[r2SCAN+U] orthorhombic Ca4MnTiO8 (calcium manganese titanium oxide) in Cmmm: calculated density = 3.89 g cm⁻³, formation energy with respect to competing phases = 14 meV/atom
[r2SCAN+rVV10] orthorhombic Na2PtS2 (sodium platinum sulfide) in Cmc21: r2SCAN phonon thermal conductivity in the a direction at room temperature from Boltzmann transport theory = 7.16 W/mK, b-axis κl at room temperature obtained by solving the BTE with the r²SCAN functional = 1.34 W/mK, phonon thermal conductivity along the c axis at room temperature from r2SCAN Boltzmann transport calculations = 1.21 W/mK, thermal-conductivity-weighted median phonon mean free path at room temperature from r2SCAN BTE calculations = 14.3 nm, direction-averaged phonon thermal conductivity of the isotopically pure crystal at room temperature from the Boltzmann transport equation with r2SCAN = 3.24 W/mK, four-phonon contribution to the total scattering rate of heat-carrying phonons at room temperature (BTE, r2SCAN) = 13.0 %
[DFT (r2SCAN)] tetragonal intermetallic CoSn2 in I4/mcm: atomic volume = 18 Å³/atom; vs measured: volume = 18.42 Å³/atom (diffraction)
[DFT (r2SCAN)] monoclinic Ti4TaC4 (titanium tantalum carbide) in C2/m, (201) facet: γ_surf = 2.4 J/m2
[r2SCAN, with PBEsol+U's ε∞] tetragonal MnAg2GeSe4 in I-4: highest Γ-point phonon frequency including LO–TO splitting = 271 1/cm
[r2SCAN, with independent particles] Nb4CN3 in Pm-3m: thin-film extinction coefficient (k) at λ = 248 nm = 1.80, index of refraction of the film at 248 nm = 2.30
[r2SCAN with independent particles and HSE06's gap, at 589 nm] rhombohedral NaTaN2 (sodium tantalum nitride) in R-3m, gap: HSE06, wavelength: 589, thickness: 500: index of refraction at λ = 589 nm (if hν is below the direct bandgap) = 2.945, optical birefringence at λ = 589 nm (provided ħω is below the direct bandgap) = 0.754
[r2SCANh] orthorhombic CdZn2S3 (cadmium zinc sulfide) in Cmc21 (remark: without LO-TO splitting): highest optical phonon frequency at Γ = 331 1/cm
[DFT (r2SCAN)] orthorhombic GdNpTe4 (gadolinium neptunium telluride) in Imm2 (remark: the magnetic order is undecided): net magnetic moment μ = 1.8 μB per atom
[an optimally tuned hybrid (PBE-based, with a spin-orbit correction)] orthorhombic RbMgSbO4·6H2O in Pmn21: excess of the minimum direct energy gap over Eg as predicted by the optimally tuned hybrid = 0.03 eV
[DFT (r2SCAN)] hexagonal ZrRuSi (zirconium ruthenium silicide) in P-62m: RMS Fermi velocity vF,rms = 4.91 10⁵ m/s, Drude plasma frequency for E ∥ a = 2.12 eV, plasma frequency ωp along b = 2.12 eV, c-axis plasma frequency = 6.36 eV
[isotropic Eliashberg theory in r2SCAN] ZrRh in Cmcm: superconducting critical temperature Tc (isotropic Migdal–Eliashberg, r2SCAN, with any spin–orbit coupling correction) = 0.0 K
[DFT (r2SCAN)] orthorhombic TaWB (tantalum tungsten boride) in Cmcm, (131) facet: γ_surf = 3.7 J/m2
[DFT (r2SCAN)] orthorhombic CaSO3 in Pnma: E_form = -2.3 eV/atom; vs measured: CaSO3 (phase not stated): formation enthalpy = -1159.4 kJ/mol (298 K)
[Boltzmann equation in r2SCAN+rVV10] B20 RuGe in P213: r2SCAN BTE coherent share of κ_lat at room temperature = 1.70 %, highest-to-lowest directional ratio of lattice thermal conductivity κl at room temperature obtained by solving the BTE with r2SCAN force constants = 1.00, lattice thermal conductivity along the least conductive direction at room temperature (BTE, r2SCAN) = 9.19 W/mK, mean phonon Γ/ω (r2SCAN+vdW, 300 K) = 0.7 %, isotropic average of the lattice thermal conductivity tensor at room temperature (Boltzmann transport, r2SCAN meta-GGA) = 9.19 W/mK
[DFT (r2SCAN)] orthorhombic intermetallic HoTiFe8Co3 in Imm2, (110) facet: γ_surf = 2.2 J/m2
[MPB, on r2SCAN with the gap of HSE06] Bi3SbO7 in P-1: short-wavelength limit of anomalous group-velocity dispersion in a waveguide = 648 nm
[Meep, on r2SCAN] B2 ScPt in Pm-3m: contrast for dense lines and spaces on the mask = 92.1 %, best focus (BF) difference between two pitches on the photomask = 9.1 nm
[DFT (r2SCAN)] monazite-type LaAsO4 in P21/c: r2SCAN phonon thermal conductivity in the a direction at room temperature from Boltzmann transport theory = 3.07 W/mK, b-axis κl at room temperature obtained by solving the BTE with the r²SCAN functional = 2.51 W/mK, phonon thermal conductivity along the c axis at room temperature from r2SCAN Boltzmann transport calculations = 2.82 W/mK, thermal-conductivity-weighted median phonon mean free path at room temperature from r2SCAN BTE calculations = 14.2 nm, direction-averaged phonon thermal conductivity of the isotopically pure crystal at room temperature from the Boltzmann transport equation with r2SCAN = 2.68 W/mK, four-phonon contribution to the total scattering rate of heat-carrying phonons at room temperature (BTE, r2SCAN) = 9.2 %
[AMSET without the carriers' screening of phonons (r2SCAN's bands fitted to HSE06's, with spin-orbit coupling)] tetragonal ordered Mg0.2Hg0.4Cd0.4Te in I-4m2: electron mobility at 600 K (AMSET) = 252 cm²/Vs, (S²σ)_max (n-type, T = 600 K, AMSET) = 3.7 μW/(cm K²), S (AMSET, ne = 10¹⁹ cm⁻³, T = 600 K) = -113 μV/K, zT_max (n-type, 600 K, assumed κ_lat) = 0.19, μe (AMSET, 600 K, second-best axis) = 269 cm²/Vs, polar optical phonon scattering rate of electrons in the pure crystal at 600 K = 64.8 per ps
[DFT (r2SCAN)] orthorhombic Li2Si2O5 in Ccc2, temperature: 300, carriers: electrons, doping: 19: longitudinal (P-wave) modulus fed into AMSET = 153 GPa
[Boltzmann equation in the hybrid HSE06, with Rb's mass set to 300] monoclinic Rb2Mn3O4 (rubidium manganese oxide) in C2/c, temperature: 300, mass of: Rb, mass: 300.0: mean relative phonon linewidth at room temperature (BTE, HSE06, one element's mass changed) = 3.37 %, relative coherence contribution to the lattice thermal conductivity at room temperature (BTE, HSE06, mass of one element modified) = 17.89 %, Γ_4ph/Γ_total of heat-carrying modes (300 K, BTE, HSE06, modified mass for one element) = 11.6 %, phonon mean free path at 50% cumulative lattice thermal conductivity at room temperature (BTE, HSE06, one element's mass changed) = 6.4 nm
[DFT (r2SCAN)] Y2IrGa in P21/m: net magnetic moment μ = 0.0 μB per atom
[r2SCAN, for the best-conducting or the mean polarisation] rhombohedral FeRh4Si2 (iron rhodium silicide) in R-3m (remark: above a zero of ε1 at 0.58 eV that is too damped to count): energy of the lowest-lying plasmon mode for the most conducting or the mean polarization = 20.61 eV
[DFT (r2SCAN)] Ca3GaAs3 in Pnma: calculated density = 4.01 g cm⁻³, formation energy with respect to competing phases = -22 meV/atom, cohesion energy = 3.73 eV/atom; vs measured: density = 4.02 g/cm³ (orthorhombic, calculated from X-ray cell)
[r2SCAN+rVV10] Na2MnSnS4 in P2/m: atomic volume = 20 Å³/atom
[optB86b-vdW] rhombohedral AgSbTe2 in R-3m: net magnetic moment μ = 0.0 μB per atom
[DFT (r2SCAN)] orthorhombic NaPtGaO4 (sodium platinum gallium oxide) in Imma: clamped-ion permittivity ε∞ computed with the r2SCAN functional = 5.27
[r2SCAN+U] monoclinic Mg3Nb2O8 (magnesium niobium oxide) in C2/c: r2SCAN+U phonon thermal conductivity in the a direction at room temperature from Boltzmann transport theory = 4.71 W/mK, lattice thermal conductivity along the b axis at room temperature (BTE, r2SCAN+U) = 5.31 W/mK, phonon thermal conductivity in the c direction at room temperature from the BTE with r2SCAN+U force constants = 6.76 W/mK, lattice thermal conductivity along the most conductive direction at room temperature (BTE, r2SCAN+U) = 6.85 W/mK, thermal-conductivity-weighted median phonon mean free path Λ50 at room temperature (Boltzmann transport, r2SCAN with Hubbard U) = 33.3 nm, κl,avg (300 K, isotopically pure, BTE, r²SCAN+U) = 5.62 W/mK
[DFT (r2SCAN)] monoclinic intermetallic Fe13Co2 in C2/m: maximum magnetic moment on an individual atom = 2.86 Bohr magnetons, net magnetization = 2.55 T, magnitude of the spin polarisation of the Fermi-level density of states = 62 %, energy of the lowest non-ferromagnetic order relative to the ferromagnetic state = 124 meV per magnetic atom
[DFT (r2SCAN)] trigonal CaGeN in P-3m1, temperature: 300, grain: 20: four-phonon contribution to the total scattering rate of heat-carrying phonons at room temperature (BTE, r2SCAN) = 4.6 %, thermal-conductivity-weighted median phonon mean free path at room temperature from r2SCAN BTE calculations = 54.1 nm
[DFT (r2SCAN)] hexagonal LaCo6Si4 (lanthanum cobalt silicide) in P-6m2: E_form = -0.4 eV/atom